First-principles data

compound, space group, case, lab value, theory, remark, volume [Å³/atom]
tetragonal PuSi3, P4/mmm, -, -, PBEsol, -, 16
HfWTi2Si4, Pmm2, -, -, MS-B86bl, -, 15
V3Pd7, C2/m, no spin, -, r2SCAN, -, 14
PbHgSe2, Amm2, -, -, LDA, -, 24
hexagonal ordered Ta3Ga0.5Al0.5, P-6m2, -, -, PBEsol, -, 17
tetragonal AlIrNbLi, P4/nmm, -, -, SevenNet-0 (machine-learned potential), -, 14
rhombohedral ZnLiSeH, R-3m, -, -, r2SCAN, -, 16
Sr3CoZnO6, R-3c, spins ferromagnetic, "Sr3CoZnO6 (R-3c): volume = 13.04 Å³/atom (295 K, diffraction)", PBEsol, -, 13
Co7Pt, Fmm2, -, -, PET-OMat-S (machine-learned potential), -, 12
Cu2MnGa, Fm-3m, -, -, r2SCAN-L, -, 13
triclinic C3H7NO2, P-1, -, volume = 9.91 Å³/atom (diffraction), rVV10, doubtful: two programs disagree under rVV10, 9
orthorhombic Co4La2SiGeN2, Amm2, without spin polarization, -, r2SCAN, -, 14
trigonal W3S2Se2Te2, P3m1, "P3m1 configuration, 0% heteroatomic pairs", -, rev-vdW-DF2, -, 22
VMo2, I4/mmm, -, -, SCAN, -, 15
SrGeF, R-3m, -, -, PBEsol, -, 21
cubic Pb2HfCaO6, F-43m, -, -, r2SCAN+rVV10, -, 14
Pb2Cd5SeTe6, R3m, -, -, PBEsol, -, 28
orthorhombic Sc5Sb4S, Immm, "ε_[010] = -1.6%, uniaxial", -, PET-MAD-S 1.6 (machine-learned potential), -, 24
trigonal Zn2BaAs2, P-3m1, ε_biax = +1% in the (0001) plane, unstrained Zn2BaAs2 (Pnma): volume = 23.19 Å³/atom (diffraction), r2SCAN-L, -, 24
tetragonal ordered In0.5Al0.5Ag3, P4/mmm, -, -, SevenNet-l3i5 (machine-learned potential), -, 18
monoclinic Zn2AgCu3Si2Te8, C2, -, -, r2SCAN, -, 27
alpha-quartz GeO2, P3_121, "ε_[0001] = -2%, uniaxial", unstrained GeO2 (P3221): volume = 13.53 Å³/atom (diffraction), PBEsol, -, 14
orthorhombic In2IrCa, Cmcm, -, -, PBEsol, -, 22
tetragonal V5Te4, I4/m, at p = 6 GPa, -, PBEsol, -, 18
trigonal AgRh3Ir2, P3m1, -, -, PET-OMat-S (machine-learned potential), -, 15
cubic PuB12, Fm-3m, -, -, r2SCAN, -, 8
monoclinic In4CuAg2, C2/m, at p = 1 GPa, -, PET-OMat-S (machine-learned potential), -, 22
Nb2Mo5, R-3m, -, -, MS2, -, 16
hexagonal CuLaGe, P-6m2, -, -, r2SCAN, -, 22
orthorhombic Cu6Co, Fmmm, -, -, MACE-MPA-0 (machine-learned potential), -, 12
orthorhombic SnTi2PbO6, Amm2, "ε_[100] = -0.5%, uniaxial", -, SevenNet-l3i5 (machine-learned potential), -, 14
monoclinic In2GeS, Cm, -, -, r2SCAN, -, 28